Computed values

compound, symmetry, system, theory, average volume per atom [Å3/atom], lab value
ZnSe, -, -1.5% uniaxial strain along [001], LDA, 21.6, unstrained ZnSe (F-43m): volume 22.55 Å³/atom (diffraction)
Sr4Te3, R-3m, +2% uniaxial strain along [11-20], HSE, 41.6, -
PdCu₂Al, "P4/mmm, no. 123", -, LDA, 12.3, -
BaHgSe₂, "Amm2, no. 38", -, GGA-PBEsol, 30.3, "BaHgSe2 (Pmc21): volume 30.76 Å³/atom (153 K, diffraction)"
Se3S, P1, -, r²SCAN+D3(BJ), 28.4, -
beta-Ga₂O₃, -, +2.4% biaxial strain in the (100) plane, GGA-PBEsol, 10.7, "unstrained Ga2O3 (C2/m): volume 10.44 Å³/atom (273 K, diffraction)"
MoCoNi₂Al₂, "I4/mmm, no. 139", -, GGA-PBEsol, 11.9, -
MgHgS₂, "R-3m, no. 166", +0.5% biaxial strain in the (0001) plane, r²SCAN, 24.3, -
chalcopyrite CdGeP₂, "I-42d, no. 122", -3% biaxial strain in the (110) plane, LDA, 21.0, unstrained CdGeP2 (I-42d): volume 22.15 Å³/atom (diffraction)
L12 TiCo₃, -, -, GGA-PBEsol, 11.2, volume 11.80 Å³/atom (diffraction)
In₅Ga₂P₅As₂, "R3m, no. 160", at 1 GPa, PET-OMat-S (machine-learned potential), 25.3, -
Al₄SiGe₃P₄, "Cm, no. 8", -, GGA-PBEsol, 21.1, -
SiGe, "Amm2, no. 38", -, revTPSS, 21.1, -
IrIn₆, "P4/mmm, no. 123", -1.5% biaxial strain in the (110) plane, HSE, 23.7, -
ScMnFe₂Co₂, "Imm2, no. 44", -, GGA-PBEsol, 12.6, -
Al4BAs3Sb2, R3m, -, r²SCAN, 23.7, -
Ir₃S₈, "R-3, no. 148", -, GGA-PBEsol, 16.2, -
BaSrI₃Cl, "R3m, no. 160", -, HSE, 42.5, -
Hg2Te2Se3S, Cm, -1.5% biaxial strain in the (001) plane, PET-OMat-S+D3(BJ) (machine-learned potential), 25.6, -
Ta₃NbMo₃Pt, "Pmmm, no. 47", -, HSE, 16.5, -
D019 Ti₃Al, -, -, r²SCAN, 16.6, "volume 16.72 Å³/atom (300 K, diffraction)"
NiPtPb₂, "P-3m1, no. 164", -, HSE, 20.2, -
Ti2SbS, R3m, -, OFR2, 17.5, -
TaRh2Al, P4/mmm, -, vdW-DF3-opt1, 14.4, -
MgCdSeS, P1, -, SCAN+rVV10, 24.5, -
HgInAsSe, Cm, -, r²SCAN, 29.0, -
Sc2CuIn, P4/mmm, -, HSE, 19.9, -
Ti2Pt2GePb, R3m, -, rSCAN, 19.1, -
Ti4MoPt, P4/mmm, -, r²SCAN, 16.0, -
CdHg₂ZnTe₄, "P3m1, no. 156", -, r²SCAN0, 33.1, -
Hf₂Zr₂S₅Te₃, "Pm, no. 6", -, HSE06+D3(BJ), 24.2, -
HgAu5Cu2, I4/mmm, -, r²SCAN+SOC, 16.4, -